Simulation summary

aragonite-type lead carbonate by PBE+D3 (remark: D3 may have made this false) => average volume per atom 14 Å3/atom [measured: volume 13.54 Å³/atom (diffraction)]
Ta₅Ge₃ (I4/mcm) by revPBE => average volume per atom 17 Å3/atom
phenakite-type lithium molybdate by SCAN => average volume per atom 13 Å3/atom [measured: volume 13.49 Å³/atom (150 K, diffraction)]
LiAl(PO4)(OH) (P-1) by DFT-PBEsol => average volume per atom 9 Å3/atom [measured: volume 8.90 Å³/atom (diffraction)]
andradite garnet Ca₃Fe₂Si₃O₁₂ by rev-vdW-DF2 => average volume per atom 11 Å3/atom [measured: volume 10.95 Å³/atom (200 K, diffraction)]
spinel ZnCr₂Se₄ by rev-vdW-DF2 => average volume per atom 21 Å3/atom
TbB2 (P6/mmm) by B3LYP => average volume per atom 12 Å3/atom [measured: volume 12.20 Å³/atom (diffraction)]
potassium periodate (I4₁/a) by DFT (r2SCAN) => average volume per atom 17 Å3/atom [measured: volume 17.49 Å³/atom (diffraction)]
half-Heusler GdPdBi by BEEF-vdW => average volume per atom 27 Å3/atom
uranium nitride (Fm3̄m) by vdW-DF-cx => average volume per atom 14 Å3/atom [measured: volume 14.62 Å³/atom (diffraction)]
h-lutetium manganite (P6₃cm) by optB88-vdW => average volume per atom 12 Å3/atom [measured: volume 11.96 Å³/atom (293 K, diffraction)]
C15 TaV₂ (Fd3̄m) by PBE+D3 => average volume per atom 15 Å3/atom [measured: volume 15.29 Å³/atom (diffraction)]
AlTi₄N₃ MAX phase by MS2 => average volume per atom 11 Å3/atom [measured: volume 11.33 Å³/atom (diffraction)]
K₂Au₂SnS₄ (P1̄) by DFT (LDA) => average volume per atom 25 Å3/atom [measured: volume 26.85 Å³/atom (diffraction)]
L12 ScPt₃ (Pm3̄m) by BLYP => average volume per atom 17 Å3/atom [measured: volume 15.45 Å³/atom (diffraction)]
orthorhombic neodymium gallate by r2SCAN+rVV10 => average volume per atom 11 Å3/atom [measured: volume 11.44 Å³/atom (diffraction)]